r2SCAN predicts that the neutral He interstitial (He_i) in GaAlSb2 (P3m1) (36-atom supercell, elemental reference states) has a defect formation energy of 0.42 eV. LDA predicts that a 2D slab of α-tin monoselenide (1L nanosheet) has an electron affinity χ of 3.77 eV. Measurements on SnSe (orthorhombic (GeS-type, Pnma)) find an electron affinity of 4.03 eV ((100) face, photoemission plus optical absorption). PBE+D3(BJ) gives a 2D slab of 2H-WSSe (1L nanosheet) (remark: doubtful) a valence band maximum below the vacuum level of 5.77 eV. LDA gives the AlNbN2(11-20) surface (R-3m) (8.7-Å-thick slab) a vacuum work function of 3.78 eV. r2SCAN gives the hexagonal sodium antimonide(0001) surface (14.2-Å-thick slab) a valence band maximum below the vacuum level of 2.90 eV. When Na3Sb (P63/mmc) is measured, the ionisation energy is 3.1 eV (film, photoelectric threshold energy, photoemission threshold). PBE+D3(BJ) predicts that a P substitutional on Se (P_Se) (site 3 of 4) in In3GaSe4 (P3m1) (1 in every 16 substituted) has a unit-cell edge length a of 3.979 angstrom, a c lattice constant of 16.34 angstrom, a mean distance between the dopant and its 3 nearest neighbours of 2.506 angstrom and an atomic volume change ΔΩ/Ω0 of -1.199 %. PET-OMat-S (machine-learned potential) predicts that Fe3Co (Immm) has a ΔHf of -0.04 eV/atom. MACE-MPA-0 (machine-learned potential) predicts that ScInAl2O6 (R3) has a K0 of 170 GPa. PBEsol gives MgCdCr4Se8 (F-43m) an aggregate compressional wave velocity VP of 4.472 km s⁻¹, a polycrystalline transverse sound velocity of 2.156 km s⁻¹, a Debye temperature from elastic wave velocities of 259.4 K and a hole conductivity effective mass (directional harmonic mean) of 1.564 m₀. PBE predicts that the Cd5S3Se2(11-20) surface (R3m) (8.4-Å-thick slab) has a valence band maximum below the vacuum level of 5.88 eV. PBEsol gives the tetragonal tin monophosphide(100) surface (9.5-Å-thick slab) a vacuum work function of 4.91 eV. PBE predicts that PdNiSi2 (P2_1/m) has a smallest interatomic separation of 2.292 angstrom.